First-principles data

1. Pd3AuIn5Sn3 (Cm), constrained to the Cu3AuIn5Sn3 lattice: PBEsol density of states N(E) averaged over approximately E_F ± 0.4 eV 0.336 states/eV per atom
2. indium monobismuthide (InBi) (P4/nmm), uniaxial strain ∥ [110]: -1%: HSE06 calculated energy gap 0.00 eV
3. Ti3Pt4Bi4 (I-42m), +2% biaxial strain in the (100) plane: HSE06 calculated energy gap 0.73 eV
4. NiGe (P4/mmm), on the lattice of NiSi: PBEsol density of states N(E) averaged over approximately E_F ± 0.2 eV 0.437 states/eV per atom, average Fermi velocity 6.151 10⁵ m/s, maximum local spin moment 0.000 Bohr magnetons
5. ordered Cd0.2Zn0.8O (Immm), uniaxial strain ∥ [010]: +4.5%: HSE06 calculated energy gap 1.77 eV
6. Ga2STe2 (R-3m): r2SCAN+rVV10 ρ 5.790 g/cm^3, ⟨d_NN⟩ 2.692 angstrom, lattice constant a 3.801 angstrom, c-axis lattice parameter 29.34 angstrom, mean distance between the gallium site and the 6 closest atoms 2.697 angstrom
7. Mn4Co5 (I4/mmm), +3.6% uniaxial strain along [100]: r²SCAN c-axis lattice parameter 2.842 angstrom, ρ 7.718 g/cm^3, ⟨d_NN⟩ 2.442 angstrom, minimum distance from Co to its nearest neighbors 2.432 angstrom, maximum first-shell Co–neighbour separation r_max 2.587 angstrom, mean strain normal to the load axis -1.185 %
8. Hf3TiRh4Ge4 (Pm): PBEsol density of states N(E) averaged over approximately E_F ± 0.4 eV 0.644 states/eV per atom
9. YZrSbO6 (P312): PBEsol modulus of rigidity (Hill average) 68.75 GPa, Young's modulus (Voigt–Reuss–Hill average) 178.9 GPa, elastic constant C11 282.5 GPa, elastic constant C12 136.8 GPa, elastic constant C13 104.5 GPa
10. InAl2P2Sb (Cm): HSE06 lowest optical-branch frequency at the BZ center (negative for an imaginary mode) 72.63 cm-1
11. Sr3SnTe4 (Pmm2), uniaxial strain ∥ [001]: -1%: r²SCAN cell volume per atom 36.7 Å³/atom
12. Pu4BiP3 (Pm-3m): rVV10 calculated energy gap 0.00 eV
13. CrB-type ScSi (Cmcm): HSE06 calculated energy gap 0.00 eV [observed: band gap = 0 eV (metallic, no gap)]
14. Zr2PtNi (Amm2): GAM (remark: doubtful: it relaxed to a cell whose proportions differ from the given one's by over 8%) E_f -0.49 eV atom⁻¹
15. AgInSn (C2/m): r²SCAN (remark: doubtful: it includes the strain energy of another functional's geometry) E_f 0.09 eV atom⁻¹
16. Fe2Ni12AlGa (I4/mmm): r²SCAN (remark: doubtful: it includes the strain energy of another functional's geometry) E_f -0.24 eV atom⁻¹
17. CN (Pnnm): GW (G₀W₀@r2SCAN) calculated energy gap 5.82 eV
18. ordered Cd0.2Zn0.8Se0.6Te0.4 (Cm): MACE-MPA-0 (machine-learned potential) modulus of rigidity (Hill average) 19.97 GPa, Young's modulus (Voigt–Reuss–Hill average) 52.45 GPa, VRH Poisson's ratio 0.313, longitudinal wave speed c_L in a polycrystal 3.730 km s⁻¹, transverse wave speed c_T in a polycrystalline solid 1.945 km s⁻¹, Debye characteristic temperature from elastic data 215.3 K
19. LaCu3P2 (P-3m1): RPA@r2SCAN E_f -0.64 eV atom⁻¹
20. FeCo2Ni (P4/mmm): PET-OMat-S (machine-learned potential) elastic constant C44 132.3 GPa, VRH Poisson's ratio 0.295, longitudinal wave speed c_L in a polycrystal 5.694 km s⁻¹, transverse wave speed c_T in a polycrystalline solid 3.072 km s⁻¹, Debye characteristic temperature from elastic data 458.9 K
21. C7H8N4S (P21): rVV10 (remark: doubtful: the cell isn't fully relaxed) cell volume per atom 10.0 Å³/atom [observed: volume = 10.49 Å³/atom (296 K, diffraction)]
22. W3TaS6Se2 (P3m1): GFN1-xTB (tight binding) cell volume per atom 17.4 Å³/atom
23. MgCdZn4Se6 (P3m1): HSE06 calculated energy gap 1.99 eV
24. CuAlF5 (Immm): rSCAN maximum local spin moment 0.821 Bohr magnetons
25. Li3LuBi2 (P-3m1): SevenNet-0 (machine-learned potential) K_0 43 GPa
26. Ti2BN (Cmcm), uniaxial strain ∥ [010]: +3%: r2SCAN-L density of states N(E) averaged over approximately E_F ± 0.2 eV 0.393 states/eV per atom
27. Y2AuPd3 (P4mm): SevenNet-0 (machine-learned potential) cell volume per atom 20.0 Å³/atom
28. AgCuCl6 (R-3): MS2 density of states N(E) averaged over approximately E_F ± 0.2 eV 0.608 states/eV per atom
29. YCuGe (P-6m2): optPBE-vdW density of states N(E) averaged over approximately E_F ± 0.2 eV 0.602 states/eV per atom, average Fermi velocity 4.627 10⁵ m/s
30. Zn2PbTe4 (I-42m), constrained to the Zn2GeTe4 lattice: PBEsol density of states N(E) averaged over approximately E_F ± 0.2 eV 0.347 states/eV per atom
31. TaVW2 (Fm-3m): PET-MAD-S 1.6 (machine-learned potential) cell volume per atom 15.8 Å³/atom
32. VS2H (R3m), +1% uniaxial strain along [1-100]: r2SCAN+D3(BJ) (remark: doubtful) effective mass of electrons 1.01 m_e